Simulation summary

PBEsol gives the (10-10) surface of SnGe3 [P-3m1] (3.6 Å film, hydrogen-capped) a computed VBM–CBM gap of 1.09 eV.
HSE06@PBE predicts that the (100) face of ZrGeO4 [C2/m] (5.6 Å film) has an E_vac − E_CBM of 2.56 eV.
In experiments on BaCl2 (Pnma), the formation enthalpy is -855 kJ/mol (298 K). rSCAN predicts that orthorhombic BaCl2 [Pnma] (remark: doubtful: it includes the strain energy of another functional's geometry) has a formation energy of -2.91 eV atom⁻¹.
In the lab, TiO2 (phase not stated) shows an electron affinity of 3.9 eV. PBEsol predicts that the (001) surface of TiO2(B) [C2/m] (18.8 Å film) has an E_vac − E_CBM of 4.42 eV.
r2SCAN gives the (001) surface of InTaS2Se2 [P21/c] (6.3 Å film) an E_vac − E_VBM of 5.92 eV.
PBEsol gives RhCo [R-3m] an average DOS within approximately ±0.2 eV of the Fermi level of 1.518 states/eV per atom, a mean carrier speed at the Fermi energy of 3.462 10⁵ m/s, an electron spin polarization in an energy window around E_F of -29.12 % and a largest local spin magnetic moment μ_spin of 1.856 μ_B.
LDA predicts that a film with its surfaces parallel to the (110) planes of CuAl (about 10 Å thick) has an average DOS within approximately ±0.2 eV of the Fermi level of 0.327 states/eV per atom.
PET-OMat-S+D3(BJ) (machine-learned potential) predicts that the (110) surface of zinc-blende GaSb [F-43m] (17.6 Å film) has a surface energy of 0.66 J/m^2.
In experiments on bulk MgTiO3 (geikielite, R-3), the band gap is 3.7 eV. BLYP predicts that the (0001) face of geikielite (MgTiO3) (13.9 Å film) has a computed VBM–CBM gap of 3.53 eV.
optB86b-vdW predicts that FeCoPtNi [P4/mmm] has an average DOS within approximately ±0.4 eV of the Fermi level of 0.868 states/eV per atom, an electron spin polarization in an energy window around E_F of -41.12 % and a largest local spin magnetic moment μ_spin of 2.836 μ_B.
PBEsol gives Cu3ZrZn2 [P-3m1] a V/N of 14.1 A^3/atom.
PBE gives Na_Li in Li2FeCoP2 [P-4m2] (1 in 8) an average DOS within approximately ±0.4 eV of the Fermi level of 0.325 states/eV per atom.
SCAN gives MgAs2O6 [C2/m] a conduction-band effective mass of 0.44 m_e.
PET-OMAD-S+D3(BJ) (machine-learned potential) gives ZrSeS2 [Pm] a polycrystalline shear modulus in the Voigt-Reuss-Hill approximation of 24.46 GPa, a VRH-averaged elastic modulus E of 62.51 GPa and a ν (Hill average) of 0.278.
r2SCAN gives In_Si (site 6 of 6) in SiGe [P1] (1 in 24) a lattice parameter along the a axis of 3.939 Å, a length of lattice vector b of 6.822 Å, a unit-cell parameter c of 10.43 Å, an average distance from the impurity site to the 4 nearest atoms of 2.552 Å and an atomic volume change ΔΩ/Ω_0 of 1.210 %.
PBE predicts that the (100) face of Rb2PtS2 [Immm] (3.7 Å film) has a mean distance to the closest neighbouring atom of 2.626 Å, a vertical distance between the film's topmost and bottommost nuclei of 2.767 Å and a shortest interatomic distance of 2.196 Å.
Experiment gives MgYGa (P-62m) a volume of 22.47 Å³/atom (293 K, diffraction). PET-OMAD-S (machine-learned potential) predicts that MgYGa [P-62m] has a V/N of 21.9 A^3/atom.
r²SCAN+D3(BJ) gives a two-dimensional crystal of WMoSe4 [Cm] (1 layer) a cleaving energy of 0.44 J/m^2.
PBEsol predicts that the (110) face of Fe2PtNi [Pmmm] (8.5 Å film) has a net magnetic moment μ of 1.67 μ_B/atom.
Experiment gives bulk HfO2 (phase not stated) a smallest direct gap of 5.9 eV. HSE06@PBE predicts that the (100) face of rutile HfO2 [P42/mnm] (12.1 Å film) has a computed minimum direct band gap of 5.887 eV.
PET-OMAD-S (machine-learned potential) predicts that the (001) face of CrB-type CaSi (3.9 Å film) has a surface energy of 0.86 J/m^2.
optB86b-vdW predicts that neutral Ge_Si (site 2 of 6) in Si6CGe5 [P3m1] (36-atom cell) has an average DOS within approximately ±0.4 eV of the Fermi level of 0.086 states/eV per atom.
r2SCAN gives neutral B_i in C15 HfZn2 (24-atom cell) an average DOS within approximately ±0.4 eV of the Fermi level of 0.697 states/eV per atom.
SevenNet-0 (machine-learned potential) predicts that neutral V_O (site 2 of 4) in Mg5ZnO6 [P-6m2] (36-atom cell, from the pure elements) has a formation energy of 6.38 eV.
r2SCAN gives a two-dimensional crystal of H2NiO2 [P-3m1] (3 layers) an E_vac − E_VBM of 2.81 eV.
PBEsol predicts that P_Si (next to 3 Si and 1 Sn) in SnSi3 [R3m] (1 in 21) has a substitution energy E_sub of 0.41 eV.
PBE+D3(BJ) gives NbMo3Se8 [P-6m2] a lattice parameter along the a axis of 3.313 Å and a unit-cell parameter c of 25.32 Å.
PBEsol gives Ta3Nb2WC6 [P-62m] an average DOS within approximately ±0.4 eV of the Fermi level of 0.692 states/eV per atom and an enthalpy of mixing ΔH_mix from the P-6m2 end members TaNbC2 and TaWC2 of 13.09 meV per atom.
In experiments on ZrO2 (phase not stated), the electron affinity is 2.5 eV. HSE06@PBE gives the (100) face of tetragonal ZrO2 (5.4 Å film) an E_vac − E_CBM of 1.62 eV.
In the lab, SiO2 (phase not stated) shows a band gap of 9.0 eV (indirect). PBE gives low cristobalite (SiO2) a computed VBM–CBM gap of 5.45 eV.
LDA predicts that SnGeSeTe [Cm] has a V/N of 26.3 A^3/atom.
PW91 gives the (100) face of Si3C [Pmn21] (8.4 Å film) a WF of 4.88 eV.